Computed values

TaC [P6$_{3}$mc]
functional: PBEsol
electronic DOS in a window of about ±0.4 eV centered on the Fermi energy: 0.423 states/eV per atom

Cu$_{3}$Au$_{2}$Ag$_{3}$Sn$_{4}$ [P2/m]
functional: PBEsol
electronic DOS in a window of about ±0.4 eV centered on the Fermi energy: 0.360 states/eV per atom

cubic Ti$_{2}$C, (001)-plane biaxial strain: -0.5%
functional: PBEsol
electronic DOS in a window of about ±0.4 eV centered on the Fermi energy: 0.528 states/eV per atom
E(ε) − E(0): 0.448 meV per atom
direction-averaged in-plane stress σ$_{ip}$ (positive for tension): -1.034 GPa

hexagonal Ta$_{5}$Si$_{3}$ [P6$_{3}$/mcm], (0001)-plane biaxial strain: -2%
functional: PBEsol
electronic DOS in a window of about ±0.4 eV centered on the Fermi energy: 0.584 states/eV per atom

RuGe$_{2}$ [Cmce], (001)-plane biaxial strain: +1%
functional: r2SCAN
electronic DOS in a window of about ±0.4 eV centered on the Fermi energy: 0.548 states/eV per atom
E(ε) − E(0): 1.447 meV per atom
direction-averaged in-plane stress σ$_{ip}$ (positive for tension): 1.425 GPa

TiTaWN$_{3}$ [Pm], pressure: 3 GPa
functional: rev-vdW-DF2
electronic DOS in a window of about ±0.4 eV centered on the Fermi energy: 0.201 states/eV per atom

Sr2FeO3F [P4/nmm], -0.5% biaxial strain in the (001) plane
functional: PBE
remark: doubtful
electronic DOS in a window of about ±0.4 eV centered on the Fermi energy: 0.282 states/eV per atom
DOS spin polarization near E$_{F}$: -62.80 %
E(ε) − E(0): 0.812 meV per atom

MnCoGa$_{2}$ [I4/mmm], -0.75% [001] uniaxial strain
functional: PBE
electronic DOS in a window of about ±0.4 eV centered on the Fermi energy: 0.681 states/eV per atom
maximum site-projected spin moment: 2.632 μ_B

Fe$_{3}$Pt$_{4}$Ni$_{5}$ [Pmmm]
functional: PW91
electronic DOS in a window of about ±0.4 eV centered on the Fermi energy: 0.914 states/eV per atom
DOS spin polarization near E$_{F}$: -50.20 %
maximum site-projected spin moment: 2.956 μ_B

TiNb$_{3}$O$_{8}$ [P2/m]
functional: rVV10
electronic DOS in a window of about ±0.4 eV centered on the Fermi energy: 0.516 states/eV per atom

trigonal Mo3ReS6Se2 [No. 156], +4.5% biaxial strain in (0001), no Poisson relaxation
functional: GFN1-xTB (tight binding)
remark: doubtful: it relaxed to a cell whose proportions differ from the given one's by over 8%
electronic DOS in a window of about ±0.4 eV centered on the Fermi energy: 0.254 states/eV per atom
E(ε) − E(0): 39.06 meV per atom
direction-averaged in-plane stress σ$_{ip}$ (positive for tension): 7.102 GPa

Au$_{2}$O$_{3}$Cl [R-3m]
functional: WC
remark: doubtful
electronic DOS in a window of about ±0.4 eV centered on the Fermi energy: 0.846 states/eV per atom

Zr$_{2}$S$_{2}$TeSe [P3m1]
functional: optB88-vdW
electronic DOS in a window of about ±0.4 eV centered on the Fermi energy: 0.162 states/eV per atom

IrCo [R-3m], (0001)-plane biaxial strain: +1%
functional: PBEsol
electronic DOS in a window of about ±0.4 eV centered on the Fermi energy: 1.308 states/eV per atom
maximum site-projected spin moment: 1.486 μ_B
E(ε) − E(0): 5.261 meV per atom
direction-averaged in-plane stress σ$_{ip}$ (positive for tension): 6.673 GPa

Mo$_{2}$CrN$_{3}$ [Cmc2$_{1}$], ε$_{biax}$ = +2.4% in the (001) plane, all other strains zero
functional: r2SCAN
electronic DOS in a window of about ±0.4 eV centered on the Fermi energy: 0.651 states/eV per atom
E(ε) − E(0): 23.95 meV per atom
direction-averaged in-plane stress σ$_{ip}$ (positive for tension): 15.92 GPa

Pb$_{2}$CGe [P3m1], pressure: 4 GPa
functional: LDA
electronic DOS in a window of about ±0.4 eV centered on the Fermi energy: 0.367 states/eV per atom

Sr2HfRuO6 [P4/mcc]
functional: LDA
electronic DOS in a window of about ±0.4 eV centered on the Fermi energy: 0.425 states/eV per atom
total energy with respect to the I4/m-ordered phase: 15.85 meV per atom

C14 Laves phase ZrRu$_{2}$
functional: r2SCAN
electronic DOS in a window of about ±0.4 eV centered on the Fermi energy: 0.967 states/eV per atom

MnFe$_{2}$Ni$_{9}$ [P4/mmm], (001)-plane biaxial strain: +1%
functional: r2SCAN
electronic DOS in a window of about ±0.4 eV centered on the Fermi energy: 0.533 states/eV per atom
DOS spin polarization near E$_{F}$: -44.73 %
maximum site-projected spin moment: 3.631 μ_B

Ti$_{3}$B$_{2}$Si [P6$_{3}$/mmc], (0001)-plane biaxial strain: -0.8%
functional: PBE
electronic DOS in a window of about ±0.4 eV centered on the Fermi energy: 0.568 states/eV per atom
E(ε) − E(0): 1.609 meV per atom
direction-averaged in-plane stress σ$_{ip}$ (positive for tension): -1.904 GPa

Hf$_{2}$TaNi$_{2}$Si$_{3}$ [Cm], (001)-plane biaxial strain: -2.4%
functional: PBE
electronic DOS in a window of about ±0.4 eV centered on the Fermi energy: 0.426 states/eV per atom

YFe$_{3}$ [R-3m], (0001)-plane biaxial strain: +0.8%
functional: PBE
electronic DOS in a window of about ±0.4 eV centered on the Fermi energy: 1.006 states/eV per atom
DOS spin polarization near E$_{F}$: -20.34 %
maximum site-projected spin moment: 2.244 μ_B
E(ε) − E(0): 0.982 meV per atom
direction-averaged in-plane stress σ$_{ip}$ (positive for tension): 1.335 GPa
expt.: unstrained YFe3 (R-3m): ordered moment = 1.77 μB (polycrystal, for Fe, 2 K, mean over Fe sites)

CrFeB [Fmmm]
functional: PBE
electronic DOS in a window of about ±0.4 eV centered on the Fermi energy: 0.892 states/eV per atom
maximum site-projected spin moment: 1.108 μ_B

FePt3 [P4/mmm], +2.25% biaxial strain in the (001) plane, other dimensions held
functional: LAK
electronic DOS in a window of about ±0.4 eV centered on the Fermi energy: 0.678 states/eV per atom
maximum site-projected spin moment: 3.658 μ_B
expt.: unstrained FePt3 (Cu3Au type, Pm-3m): ordered moment = 3.3 μB (for Fe, atomically ordered, neutron diffraction)